DFT results

Formula  Symmetry  Case  Theory  Result  lab value
2H-BaCoO3  P63/mmc  -  r2SCAN, with independent particles  film extinction coefficient at 248 nm 0.99; Re(ñ) of the film at 248 nm 1.85  -
Er2Si2O7  No. 12  temperature: 300  HSE06 hybrid DFT  component of the lattice thermal conductivity tensor along c at room temperature (DFT-HSE06, BTE) 9.38 W/m-K  thermal conductivity 4.6 W/(m K) (polycrystal, 295 K, steady-state thermoreflectance)
cotunnite-type CaF2  -  -  HSE06 hybrid DFT  calculated Eg 10.0 eV  CaF2 (Fm-3m): band gap 12.0 eV
Al2MgGeN4  No. 121  temperature: 300  HSE06 hybrid DFT  component of the lattice thermal conductivity tensor along c at room temperature (DFT-HSE06, BTE) 90.48 W/m-K  -
Sr2Cu2CoO2Se2  I4/mmm  -  r2SCAN+rVV10  shear modulus of elasticity 42 GPa; elastic modulus 110 GPa  -
Hf-Ag compound HfAg3  No. 59  -  r2SCAN meta-GGA  E_form 0.0 eV atom⁻¹  -
Sc3Zr2Sb3 (scandium zirconium antimonide)  No. 193  (10-12) surface plane  r2SCAN+rVV10  WF 3.7 eV  -
MgZnPtO4  Imma  -  HSE06 hybrid DFT  calculated direct band gap 2.70 eV  -